Calculated properties

Calculations on Hf2GeSiO8 in I-4 (at 3 GPa) with PBE0@PBE yield a calculated band gap of 7.4 eV.
Calculations on In6N5P in P3m1 with DFT-LDA yield a D(E) averaged from about 0.4 eV below to about 0.4 eV above E_F of 0.069 states/eV per atom.
Calculations on MgSiCSe in R3m with DFT-LDA yield a lowest Γ-point phonon frequency excluding acoustic modes (imaginary reported as negative) of 115.1 1/cm.
With r2SCAN meta-GGA, we obtain for Rb2PtSi2 in P-3m1 a calculated direct gap E_g,dir of 0.252 eV.
Calculations on a 2D form of SnTi3S8 with DFT (PBEsol) yield an E_vac − E_F of 6.0 eV.
With DFT (PBEsol), we obtain for a 2D form of Sn2GeSe6 (biaxial strain ε_∥ = +3%) an electron affinity χ of 5.6 eV.
With DFT (PBEsol), we obtain for Al6Zn3Nb4Si3 in Pmm2 ((010) biaxial strain, ε = -1%) a D(E) averaged from about 0.4 eV below to about 0.4 eV above E_F of 0.266 states/eV per atom, an energy difference ΔE with respect to the unstrained lattice of 2.633 meV per atom and a half-trace of the in-plane stress tensor (compression negative) of -2.652 GPa.
With vdW-DF-cx, we obtain for NiAs-type molybdenum mononitride (uniaxial [11-20] strain of +3%) a D(E) averaged from about 0.2 eV below to about 0.2 eV above E_F of 0.477 states/eV per atom and an average Fermi velocity of 6.768 10⁵ m/s.
With SevenNet-l3i5 (machine-learned potential), we obtain for α-tin a VRH shear modulus G of 5.96 GPa, a modulus of elasticity (Hill average) of 16.65 GPa, an elastic stiffness coefficient c11 of 34.71 GPa, an elastic stiffness coefficient c12 of 22.84 GPa, an elastic stiffness coefficient c44 of 5.98 GPa and a ν_H of 0.396. In the lab, Sn (Fd-3m) shows a C11 of 69 GPa (inelastic neutron scattering), a C12 of 29 GPa (diamond) and a C44 of 36.2 GPa (inelastic neutron scattering). In the lab, Sn (I41/amd) shows a Young's modulus of 55 GPa (polycrystal, rolled) and a Poisson's ratio of 0.36. In the lab, Sn (β (tetragonal), I41/amd) shows a shear modulus of 20.6 GPa.
With DFT (PBEsol), we obtain for InAgBa6 in P-6m2 a formation energy per atom of -0.1 eV atom⁻¹.
Calculations on MoReO6 in P6/mmm with PET-MAD-S 1.6 (machine-learned potential) yield a mean atomic volume of 15 Å^3/atom.
Calculations on titanium disulfide in P-3m1 ((0001) biaxial strain, ε = -2.4%) with DFT-LDA yield a mean atomic volume of 17 Å^3/atom. As measured, unstrained TiS2 (P-3m1) has a volume of 18.96 Å³/atom (diffraction).
Calculations on CuRu in Pm-3m with DFT (PBE) yield a D(E) averaged from about 0.2 eV below to about 0.2 eV above E_F of 1.198 states/eV per atom and an average Fermi velocity of 3.900 10⁵ m/s.
Calculations on Al8Se5S3 in Pm ((001) biaxial strain, ε = +2.4%) with PBE+D3(BJ) yield a mean atomic volume of 24 Å^3/atom.
Calculations on Ag8YK in C2/m with PET-OMAD-S (machine-learned potential) (remark: without LO-TO splitting) yield an ω_max(Γ) of 184 1/cm.
Calculations on chromium vanadate in Cmmm (Cmmm symmetry prior to relaxation) with DFT (PBE) yield a net spin moment of 0.5 μB/atom.